Simulation summary

hybrid DFT (HSE06) predicts that K2SCl4 in I4/mmm has a volume of 30.5 Å3/atom.
MACE-MPA-0 (machine-learned potential) predicts that AlLaSi in P-6m2, no. 187 has a volume of 22.9 Å3/atom.
DFT-LDA predicts that In2CdTi2Zr in I4/mmm, no. 139 has a volume of 18.7 Å3/atom.
SevenNet-l3i5 (machine-learned potential) gives TlSeO3F in P21/m, no. 11 a volume of 17.2 Å3/atom.
DFT (r2SCAN) predicts that Ga2Ti6BC in C2/m, no. 12 has a volume of 14.4 Å3/atom.
EAM (force field) predicts that Au2Pd3Zr in Cmmm, no. 65 (-1% equibiaxial strain in (001)) has a volume of 17.1 Å3/atom.
r2SCAN+rVV10 gives α-germanium selenide a volume of 23.7 Å3/atom. Experimentally, it has a volume of 22.91 Å³/atom (diffraction).
hybrid DFT (HSE06) predicts that Be2Li3NaS4 in Cm, no. 8 (at 4 GPa) has a volume of 14.5 Å3/atom.
DFT (PBEsol) predicts that InCdZnPN4 in Pc, no. 7 has a volume of 12.3 Å3/atom.
r2SCAN+D3(BJ) gives GaAlSeS in P3m1 a volume of 23.2 Å3/atom.
HISS+SOC gives Pb7Ge9 in P3m1, no. 156 a volume of 29.6 Å3/atom.
DFT (r2SCAN) gives C3Si5Ge8 in R3m, no. 160 a volume of 17.8 Å3/atom.